compound & space group & case & method & remark & volume [A^3/atom] & experimental value \\
\hline
GaMg2AgSe4 & I-42m, #121 & - & LDA & - & 24.4 & - \\
L10 PtFe & - & +3% [100] uniaxial strain & HSE12s & - & 15.0 & unstrained PtFe (P4/mmm): volume = 13.80 Å³/atom (diffraction) \\
alpha′-Ga2S3 & Cc, #9 & -0.5% [010] uniaxial strain & HSE06 & - & 22.2 & unstrained Ga2S3 (Cc): volume = 21.34 Å³/atom (294 K, diffraction) \\
AgBSe2 & C2/m, #12 & - & LDA & - & 19.4 & - \\
Sc2PBi & P63/mmc, #194 & - & r2SCAN+SOC & - & 22.6 & - \\
FrRbSe3S & Cm & - & PBEsol & - & 32.5 & - \\
AuCuBeSiSe4 & I-4, #82 & - & SCAN & - & 20.8 & - \\
L12 AlPt3 & - & ε_biax = +1.6% in the (110) plane & HSE06 & - & 14.9 & - \\
GaInNAs & R3m, #160 & ε_biax = -2% in the (0001) plane & MACE-MPA-0 (machine-learned potential) & - & 19.0 & - \\
Mn2CoFe3 & P4/mmm, #123 & at a pressure of 5 GPa & MEAM (force field) & - & 11.5 & - \\
CaF2 & Fm-3m, #225 & - & SOGGA & - & 13.3 & volume = 13.58 Å³/atom (diffraction) \\
ordered Sc0.5Al0.5N & R-3m, #166 & at a pressure of 12 GPa & r2SCAN & - & 9.4 & - \\
InCl2I & C2/m & - & MACE-MPA-0+D3(BJ) (machine-learned potential) & - & 37.0 & - \\
TiNbB4 & P6/mmm, #191 & - & r2SCAN & - & 8.9 & - \\
ordered Hf0.5Ti0.5Se2 & P2/m, #10 & - & vdW-DF2 & - & 26.5 & - \\
Ru3WN4 & P3m1, #156 & - & PET-OMat-S (machine-learned potential) & - & 11.1 & - \\
YLa3 & Pm-3m, #221 & - & PET-OMAD-S (machine-learned potential) & - & 33.2 & - \\
Ti2BaO5 & C2, #5 & - & MACE-MPA-0 (machine-learned potential) & - & 13.2 & volume = 12.70 Å³/atom (293 K, diffraction) \\
Ni3Co & I4/mmm, #139 & - & EAM (force field) & - & 11.0 & - \\
Co2MoTi3 & Fmm2, #42 & - & PBEsol & - & 13.9 & - \\
LaCsTe2O8 & P-3m1, #164 & - & r2SCAN & - & 23.1 & - \\
zinc-blende BP & F-43m, #216 & -2.4% [001] uniaxial strain & SCAN0 & - & 11.3 & unstrained BP (F-43m): volume = 11.77 Å³/atom (diffraction) \\
HfO2 & Pca21 & at 5 GPa & PBEsol & - & 10.7 & HfO2 (P21/c) at ambient pressure: volume = 11.53 Å³/atom (diffraction) \\
Be8Se7O & P3m1, #156 & - & PBEsol & - & 15.4 & - \\
Pb2Cd3STe4 & R3m, #160 & - & HSE06 & - & 37.2 & - \\
LuScCS & R3m & - & PET-OMat-S (machine-learned potential) & - & 16.4 & - \\
InGeI2Br & Cm, #8 & - & r2SCAN & - & 36.8 & - \\
BeZnSi2Bi4 & I-4, #82 & - & HSE06 & - & 28.6 & - \\
ordered Cs0.25K0.75Cl & Cmmm, #65 & ε_biax = +1.5% in the (010) plane & HSE06 & - & 35.8 & - \\
He & Pm-3n, #223 & - & HSE06+D3 & doubtful: two programs disagree under rVV10 & 36.2 & - \\
SnFeAg2S4 & Fmm2, #42 & - & HSE06 & - & 23.4 & SnFeAg2S4 (I-42m): volume = 22.57 Å³/atom (diffraction) \\
LiC2O2 & C2/m, #12 & - & r2SCAN & - & 11.0 & - \\